DFT results

HSE06@PBE predicts that Mg₂HfZrO₆ in P4/mmm, #123 has a calculated Eg of 2.14 eV.

PBEsol predicts that TaOsHgZn in P4mm (at 8 GPa) has a mean atomic volume of 15.7 Å³/atom.

HSE06 predicts that sellaite (MgF₂) has a calculated Eg (direct) of 9.348 eV. In experiments on it, the band gap is 12.4 eV (reflectance).

SevenNet-0 (machine-learned potential) gives ScLuAlInO₆ in R3, #146 a VRH shear modulus G of 63.64 GPa, a VRH-averaged elastic modulus E of 164.4 GPa, a C11 of 271.8 GPa, a C12 of 104.0 GPa, a C13 of 64.21 GPa and a C33 of 198.2 GPa.

GW (G0W0 from PBEsol) predicts that RbAuSe in Cmcm, #63 ((100)-plane biaxial strain: +2.4%) has a calculated Eg (direct) of 3.146 eV.

optB88-vdW gives HfSn₃S₇Se in Pm, #6 (under uniaxial strain of -1% in the [100] direction) a mean atomic volume of 23.7 Å³/atom.

LDA predicts that TiO₂ in Fd3̄m, #227 (+2.25% biaxial strain in (001), no Poisson relaxation) has a static k value of 7.8. Measurements on unstrained TiO2 (rutile, P42/mnm) find a static permittivity of 100 (ceramic).

HSE03 gives BaSe₂ in I4/mmm, #139 a calculated Eg (direct) of 1.937 eV.

PBEsol gives In₃Ga₂P₅ in R3m, #160 a lattice constant a of 4.031 angstrom, a c lattice constant of 49.57 angstrom, a density ρ of 4.563 g/cm3, an average nearest-neighbour interatomic distance of 2.429 angstrom, a shortest bond length from In to its first coordination sphere of 2.503 angstrom and a distance from In to its farthest first-shell neighbor of 2.545 angstrom.

PBE gives In₂Ga₂P₂SbAs in Pmm2, #25 a mean atomic volume of 26.5 Å³/atom.

PBEsol gives AgCuS in Cmcm, #63 (under uniaxial strain of -2.4% in the [100] direction) (remark: doubtful: it relaxed to a cell whose proportions differ from the given one's by over 8%) a calculated Eg (direct) of 0.628 eV. Measurements on unstrained AgCuS (room-temperature orthorhombic (beta), Cmc21) find a band gap of 0.9 eV (optical diffuse reflectance).

PBEsol predicts that Sc₇V in P6̄m2, #187 has a calculated Eg of 0.00 eV.

LDA predicts that AuCl in P4₂/ncm, #138 has a VRH shear modulus G of 8.38 GPa, a VRH-averaged elastic modulus E of 22.48 GPa, a C11 of 39.15 GPa, a C12 of 33.00 GPa and a C13 of 17.08 GPa.

PBEsol predicts that a freestanding sheet of RuFeCSe (at the lattice parameters of RuFeCTe) has an average nearest-neighbour interatomic distance of 2.119 angstrom, a thickness between the outermost atoms of 5.231 angstrom and a mean distance between the selenium site and the 6 closest atoms of 2.648 angstrom.

SevenNet-l3i5 (machine-learned potential) predicts that SnGe13 in Cm (-2% biaxial strain in the (010) plane) has a mean atomic volume of 24.0 Å³/atom.

PW91 predicts that CdPbTe₂ in R3m, #160 has an electron band mass of 0.22 m₀.

PBEsol predicts that Na₄GeO₄ in P1̄, #2 has a density ρ of 3.105 g/cm3, an average nearest-neighbour interatomic distance of 2.020 angstrom, a lattice constant a of 5.680 angstrom, a unit-cell parameter b of 5.694 angstrom, a c lattice constant of 8.598 angstrom and a mean distance between the germanium site and the 4 closest atoms of 1.780 angstrom. In experiments on it, a = 5.688, b = 5.701, c = 8.583 Å (single crystal, single-crystal X-ray diffraction, on the paper's own axes).

r2SCAN predicts that a freestanding sheet of PtSe₂ has an E_vac − E_CBM of 4.39 eV.

PBEsol gives BaTi₂O₅ in C2, #5 ((100)-plane biaxial strain: -3.6%) a calculated Eg of 1.99 eV. In experiments on BaTi2O5 (C2), the optical gap is 3.4 eV (roughly, at an unstated temperature, from the optical absorption edge, on a single crystal).

PBE gives NbVZn₆ in P4/mmm, #123 a mean atomic volume of 14.6 Å³/atom.

PBEsol predicts that MnNiF₄ in Cmmm, #65 ((001)-plane biaxial strain: +2%) has a lattice constant a of 6.806 angstrom, a unit-cell parameter b of 6.857 angstrom, a c lattice constant of 3.088 angstrom, a density ρ of 4.369 g/cm3, an average nearest-neighbour interatomic distance of 2.039 angstrom and a shortest bond length from Ni to its first coordination sphere of 2.029 angstrom.

PET-OMAD-S (machine-learned potential) gives MgLiSn in F4̄3m, #216 a mean atomic volume of 21.5 Å³/atom.

MACE-MPA-0 (machine-learned potential) predicts that TiSi in Fm3̄m, #225 has a mean atomic volume of 16.1 Å³/atom.

PW91 predicts that tetragonal HfO₂ has a mean atomic volume of 11.3 Å³/atom. Measurements on HfO2 (P21/c) find a volume of 11.53 Å³/atom (diffraction).